{"formula": "Mg7NiO8", "sg": "P4/mmm", "xc": "PBEsol+U", "wavenumber of the most intense infrared band [1/cm]": 389, "intensity of the strongest IR band [km/mol]": 5434, "combined IR intensity of all vibrational modes [km/mol]": 9436, "frequency of the highest polar LO mode [1/cm]": 681}
{"formula": "CaZnSi2N4", "sg": "I-4", "xc": "DFT-r2SCAN", "remark": "without LO-TO splitting", "highest phonon wavenumber at q = 0 (without LO–TO splitting) [1/cm]": 912}
{"formula": "LaYCu2O2Se2", "sg": "P4mm", "case": "mobile electrons", "xc": "HSE06 + spin-orbit coupling", "S (900 K, doping 1e+18 cm⁻³) [uV/K]": -515, "S (900 K, doping 1e+19 cm⁻³) [uV/K]": -322, "S (900 K, doping 1e+20 cm⁻³) [uV/K]": -161, "S (900 K, doping 1e+21 cm⁻³) [uV/K]": -100}
{"formula": "CuGaSeS", "sg": "I2_12_12_1", "xc": "DFT-r2SCAN", "Frohlich constant for electrons": 0.192, "binding energy of the electron polaron [meV]": 6.8, "conduction-band polaron mass [m0]": 0.13, "dimensionless Fröhlich hole–phonon coupling constant": 0.408, "binding energy of the hole polaron [meV]": 14, "average longitudinal optical (LO) phonon energy [meV]": 35}
{"formula": "osmium ditelluride (OsTe2)", "sg": "Pnnm", "xc": "DFT-r2SCAN", "volume [Å^3/atom]": 23.2, "experimental value": "OsTe2 (Pa-3): volume = 21.81 Å³/atom (diffraction)"}
{"formula": "Ho2Zn(SO4)2(TeO3)2", "sg": "P-1", "case": "for T = 300 K", "xc": "DFT-r2SCAN", "phonon thermal conductivity [W/m·K]": 1.6, "phonon thermal conductivity of the isotopically pure crystal [W/m·K]": 1.6, "lattice thermal conductivity at a grain size of 100 nm [W/m·K]": 1.3, "lattice heat diffusivity [mm²/s]": 0.72, "volumetric specific heat at constant volume [MJ/(m³ K)]": 2.19, "heat-capacity-weighted anharmonic linewidth-to-frequency ratio in percent": 3.4}
{"formula": "Ca2NiWO6", "sg": "P21/c", "case": "at 300 K", "xc": "r2SCAN+U", "phonon thermal conductivity [W/m·K]": 5.1, "phonon thermal conductivity of the isotopically pure crystal [W/m·K]": 5.1, "lattice thermal conductivity at a grain size of 100 nm [W/m·K]": 3.7, "lattice heat diffusivity [mm²/s]": 1.8, "volumetric specific heat at constant volume [MJ/(m³ K)]": 2.81, "heat-capacity-weighted anharmonic linewidth-to-frequency ratio in percent": 2.1}
{"formula": "Ba2LaAg5S6", "sg": "C2/m", "xc": "r2SCAN + spin-orbit coupling", "intrinsic carrier concentration at 900 K [cm^-3]": 3.7e+15}
{"formula": "HoPS", "sg": "Pnma", "case": "for T = 300 K", "xc": "DFT-r2SCAN", "ω at 50% κ_ph accumulation [1/cm]": 70, "ω at 90% κ_ph accumulation [1/cm]": 152}
{"formula": "SrCu3Mn4O12", "sg": "Im-3", "case": "for T = 600 K", "xc": "r2SCAN+U", "phonon thermal conductivity [W/m·K]": 8.3, "phonon thermal conductivity of the isotopically pure crystal [W/m·K]": 8.3, "lattice thermal conductivity at a grain size of 100 nm [W/m·K]": 5.8, "lattice heat diffusivity [mm²/s]": 2.0, "volumetric specific heat at constant volume [MJ/(m³ K)]": 4.04, "heat-capacity-weighted anharmonic linewidth-to-frequency ratio in percent": 2.3}
{"formula": "Mg2Rh5GeB2", "sg": "P4/mbm", "xc": "r2SCAN + spin-orbit coupling", "remark": "The undoped crystal's own electrons and holes change the coefficient by 10 μV/K or more up to 10²⁰ per cm³ at 300 K, up to 10²⁰ at 600 K and up to 10²¹ at 900 K, and the second set's often at heavier doping and lower temperature too. Those values hang on the overlap, and on giving electrons and holes the same relaxation time. r2SCAN can close a real gap", "intrinsic thermopower at 300 K with a scattering rate proportional to the density of states [uV/K]": 9, "intrinsic thermopower at 600 K with a scattering rate proportional to the density of states [uV/K]": 25, "intrinsic thermopower at 900 K with a scattering rate proportional to the density of states [uV/K]": 33}
{"formula": "CuCd2GaSe4", "sg": "I-42m", "case": "holes", "xc": "r2SCAN + spin-orbit coupling", "remark": "The undoped crystal's own electrons and holes change the coefficient by 10 μV/K or more up to 10¹⁸ per cm³ at 600 K and up to 10¹⁹ at 900 K, and the second set's often at heavier doping and lower temperature too. Those values, of which some even have their sign reversed, hang on the gap, and on giving electrons and holes the same relaxation time. r2SCAN usually makes a gap too narrow. HSE06 gives these bands a gap of 1.29 eV", "maximum PF/τ at 300 K [×10¹⁰ W/(m K² s)]": 12, "maximum PF/τ at 600 K [×10¹⁰ W/(m K² s)]": 34, "maximum PF/τ at 900 K [×10¹⁰ W/(m K² s)]": 49}
{"formula": "aluminium phosphate (AlPO4)", "sg": "P2_1", "case": "hole-type charge carriers", "xc": "HSE06 + spin-orbit coupling", "S (600 K, doping 1e+18 cm⁻³) [uV/K]": 780, "S (600 K, doping 1e+19 cm⁻³) [uV/K]": 582, "S (600 K, doping 1e+20 cm⁻³) [uV/K]": 384, "S (600 K, doping 1e+21 cm⁻³) [uV/K]": 191}
{"formula": "Ba4RhSbO8", "sg": "Cmmm", "xc": "HSE06 + spin-orbit coupling", "intrinsic Seebeck coefficient along the a axis at 900 K [uV/K]": -848, "b-axis Seebeck coefficient α_b (undoped, T = 900 K) [uV/K]": 980, "Seebeck coefficient S_c of the undoped material at 900 K [uV/K]": -913}
{"formula": "Y2MnSe4", "sg": "Fd-3m", "xc": "r2SCAN+rVV10", "high-frequency edge of the phonon DOS [1/cm]": 249, "frequency of the highest longitudinal optical (LO) mode at the Γ point [1/cm]": 249, "centroid of the phonon DOS [1/cm]": 141, "Debye temperature from the mean lattice vibrational frequency [K]": 270, "largest frequency gap in the phonon band structure [1/cm]": 0, "E_ZPE [meV per atom]": 26.2}
{"formula": "Mg2Sn3O8", "sg": "C2/m", "xc": "DFT-r2SCAN", "static dielectric constant κ": 9.0}
{"formula": "Ba2CuZnO4", "sg": "P4/mmm", "xc": "DFT-r2SCAN", "remark": "without LO-TO splitting", "highest phonon wavenumber at q = 0 (without LO–TO splitting) [1/cm]": 772}
{"formula": "thallium(I) chloride (TlCl)", "sg": "Cmcm", "xc": "r2SCAN+rVV10", "heat of formation [eV per atom]": -1.20, "experimental value": "TlCl (Pm-3m): formation enthalpy = -204.9 kJ/mol (298 K)"}
{"formula": "zirconium titanate (ZrTiO4)", "sg": "I4_1/a", "case": "hole-type charge carriers", "xc": "r2SCAN + spin-orbit coupling", "maximum PF/τ at 300 K [×10¹⁰ W/(m K² s)]": 16, "maximum PF/τ at 600 K [×10¹⁰ W/(m K² s)]": 37, "maximum PF/τ at 900 K [×10¹⁰ W/(m K² s)]": 42}
{"formula": "Al5P3Se3", "sg": "Pmm2", "xc": "DFT-r2SCAN", "temperature derivative of the energy gap at 300 K [meV/K]": -0.49, "ΔE_g(ZPR) [meV]": -112, "band-gap renormalisation ΔE_g at T = 300 K [meV]": -213, "E_g(300 K) − E_g(0 K) [meV]": -101, "Tr(ε_∞)/3": 6.40}
{"formula": "Cs2PdH4", "sg": "P42/mnm", "xc": "r2SCAN+rVV10", "high-frequency edge of the phonon DOS [1/cm]": 1868, "centroid of the phonon DOS [1/cm]": 600, "Debye temperature from the mean lattice vibrational frequency [K]": 1151, "largest frequency gap in the phonon band structure [1/cm]": 664, "E_ZPE [meV per atom]": 111.6, "specific heat capacity at constant volume c_V (T = 298 K) [J g⁻¹ K⁻¹]": 0.282}
{"formula": "sulvanite Cu3VS4", "xc": "DFT-r2SCAN", "remark": "signs depend on the cell's orientation", "ionic contribution to the electro-optic coefficient r41 [pm/V]": -0.17}
{"formula": "lakargiite (calcium zirconate)", "xc": "DFT-r2SCAN", "temperature derivative of the energy gap at 300 K [meV/K]": -0.57, "ΔE_g(ZPR) [meV]": -503, "band-gap renormalisation ΔE_g at T = 300 K [meV]": -584, "E_g(300 K) − E_g(0 K) [meV]": -81, "Tr(ε_∞)/3": 4.30}
{"formula": "ScFe2Si2", "sg": "Pbcm", "xc": "DFT-r2SCAN", "RMS atomic displacement (Sc, a axis, 298 K) [Å]": 0.063, "u_rms(Sc) along b at 298 K [Å]": 0.069, "Sc c-axis RMS displacement at 298 K [Å]": 0.063, "RMS atomic displacement (Fe, a axis, 298 K) [Å]": 0.061, "u_rms(Fe) along b at 298 K [Å]": 0.057, "Fe c-axis RMS displacement at 298 K [Å]": 0.060}